When SiGeO4 (Cmmm) is calculated with HSE03, the calculated VBM–CBM gap is 4.82 eV.
We ran DFT (LDA) on AlRu₂Mn (I4/mmm) (ε_biax = -2% in the (001) plane) and found that its calculated VBM–CBM gap is 0.00 eV.
When AuAg2Br3 (Cmcm) is calculated with vdW-DF-C09 (remark: doubtful: so small a gap may close between the k-points), the calculated VBM–CBM gap is 0.05 eV.
Experimentally, unstrained TiSr2O4 (I4/mmm) has a band gap of 3.5 eV (powder, UV-Vis against BaSO4). When Ruddlesden-Popper TiSr₂O₄ (I4/mmm) (ε_biax = +0.75% in the (100) plane) is calculated with B3LYP, the calculated VBM–CBM gap is 3.78 eV.
When S (Fddd) is measured, the band gap is 2.6 eV (300 K). When S (P3221) is calculated with HSE06@PBE, the calculated VBM–CBM gap is 3.55 eV.
We ran PBE0@PBE on Y₃Na₃Se₅S (Cm) and found that its calculated VBM–CBM gap is 3.60 eV.
Measurements on GeBi4Te7 (P-3m1) find a band gap of 0.21 eV (powder, temperature dependence of resistivity in the intrinsic region). We ran rev-vdW-DF2 on GeBi₄Te₇ (P3̄m1) and found that its calculated VBM–CBM gap is 0.40 eV.
When MnCl3 (P3212) is calculated with DFT (LDA) (remark: not the ground state; doubtful: the gap is so narrow that the bands may be crossed or inverted), the calculated VBM–CBM gap is 0.10 eV.
When ordered NiGe₀.₃₇₅Si₀.₆₂₅ (Pm) (ε_biax = -1.5% in the (001) plane) is calculated with DFT-PBEsol, the calculated VBM–CBM gap is 0.00 eV.
When MgLi₂ (Cmcm) (fixed Li₂In cell) is calculated with PW91, the calculated VBM–CBM gap is 0.00 eV.
When NbAgS₃ (R3c) (uniaxial [11̄00] strain of +3.6%) is calculated with PW91, the calculated VBM–CBM gap is 0.19 eV.
As measured, unstrained BaZr0.5Ti0.5O3 (alloy, Pm-3m) has a band gap of 3.3 eV (diffuse reflectance). When ordered BaZr₀.₅Ti₀.₅O₃ (Amm2) (shear strain of +2.25% between the [010] and [100] directions) is calculated with PBE+U, the calculated VBM–CBM gap is 2.90 eV.
We ran rev-vdW-DF2 on alpha-AuO₂F₆ (uniaxial [100] strain of -1%) and found that its calculated VBM–CBM gap is 0.00 eV.
When TaInP₂O (C2/m) (at 12 gigapascals) is calculated with DFT-PBE, the calculated VBM–CBM gap is 0.00 eV.
When Al₂GaIn₃P₆ (P3m1) (shear strain of +2.25% between the [112̄0] and [0001] directions) is calculated with HSE06@PBE, the calculated VBM–CBM gap is 1.61 eV.
When NaLiCrO4 (Cmcm) is calculated with hybrid DFT (HSE06), the calculated VBM–CBM gap is 3.96 eV.